TiGe2O6 [C2/c] by r²SCAN => slope of E$_{g}$ versus pressure 16.4 meV/GPa, computed band-gap deformation potential dE_g/d ln V -1.56 eV, computed hydrostatic deformation potential of the lowest direct gap (dE/d ln V) -2.03 eV, inverse volume compressibility 95.5 GPa
Rb3MgH5 [I4/mcm] by r²SCAN => slope of E$_{g}$ versus pressure -49.1 meV/GPa, computed band-gap deformation potential dE_g/d ln V 0.69 eV, computed hydrostatic deformation potential of the lowest direct gap (dE/d ln V) 1.16 eV, inverse volume compressibility 14.0 GPa
orthorhombic NH$_{4}$TiOF$_{3}$ [Pma2] by r²SCAN+rVV10 => slope of E$_{g}$ versus pressure 15.5 meV/GPa, computed band-gap deformation potential dE_g/d ln V -0.86 eV, computed hydrostatic deformation potential of the lowest direct gap (dE/d ln V) -0.91 eV, inverse volume compressibility 55.4 GPa
TaPtGa [F-43m] by r²SCAN => slope of E$_{g}$ versus pressure 2.0 meV/GPa, computed band-gap deformation potential dE_g/d ln V -0.39 eV, computed hydrostatic deformation potential of the lowest direct gap (dE/d ln V) -0.51 eV, inverse volume compressibility 194 GPa
triclinic rubidium tetraborate (Rb$_{2}$B$_{4}$O$_{7}$) [P$\bar{1}$] by r²SCAN => slope of E$_{g}$ versus pressure 116 meV/GPa, computed band-gap deformation potential dE_g/d ln V -5.57 eV, computed hydrostatic deformation potential of the lowest direct gap (dE/d ln V) -5.62 eV, inverse volume compressibility 47.8 GPa
triclinic C$_{18}$H$_{32}$O$_{22}$Y$_{2}$ [P$\bar{1}$] by r²SCAN+rVV10 => slope of E$_{g}$ versus pressure -67.1 meV/GPa, computed band-gap deformation potential dE_g/d ln V 1.47 eV, computed hydrostatic deformation potential of the lowest direct gap (dE/d ln V) 1.42 eV, inverse volume compressibility 22.0 GPa
rhombohedral titanium disulfide (TiS$_{2}$) [R$\bar{3}$m] by r²SCAN+rVV10 => slope of E$_{g}$ versus pressure -89.4 meV/GPa, computed band-gap deformation potential dE_g/d ln V 2.71 eV, computed hydrostatic deformation potential of the lowest direct gap (dE/d ln V) 0.72 eV, inverse volume compressibility 30.3 GPa [expt.: TiS2 (P-3m1): bulk modulus 45.9 GPa (by x-ray diffraction under pressure)]
SrMg5Bi4 [P-3m1] by r²SCAN+rVV10 => slope of E$_{g}$ versus pressure 15.6 meV/GPa, computed band-gap deformation potential dE_g/d ln V -0.63 eV, computed hydrostatic deformation potential of the lowest direct gap (dE/d ln V) -3.90 eV, inverse volume compressibility 40.1 GPa
monoclinic C$_{2}$H$_{2}$F$_{3}$KO$_{4}$S [P2$_{1}$/c] by r²SCAN+rVV10 => slope of E$_{g}$ versus pressure 151 meV/GPa, computed band-gap deformation potential dE_g/d ln V -1.94 eV, computed hydrostatic deformation potential of the lowest direct gap (dE/d ln V) -2.10 eV, inverse volume compressibility 12.9 GPa
cubic Sm$_{3}$Cu$_{3}$Sb$_{4}$ [I$\bar{4}$3d] by r²SCAN (remark: 4f levels left out) => slope of E$_{g}$ versus pressure -1.3 meV/GPa, computed band-gap deformation potential dE_g/d ln V 0.11 eV, computed hydrostatic deformation potential of the lowest direct gap (dE/d ln V) -0.70 eV, inverse volume compressibility 80.7 GPa
Co5MnS8 [F-43m] by r²SCAN => slope of E$_{g}$ versus pressure -23.1 meV/GPa, computed band-gap deformation potential dE_g/d ln V 2.44 eV, computed hydrostatic deformation potential of the lowest direct gap (dE/d ln V) 2.63 eV, log-log slope of magnetic moment versus volume 0.62, inverse volume compressibility 106 GPa
orthorhombic Ba$_{2}$ZnP$_{2}$ [Cmc2$_{1}$] by r²SCAN+rVV10 => slope of E$_{g}$ versus pressure -2.9 meV/GPa, computed band-gap deformation potential dE_g/d ln V 0.11 eV, computed hydrostatic deformation potential of the lowest direct gap (dE/d ln V) -1.13 eV, inverse volume compressibility 39.1 GPa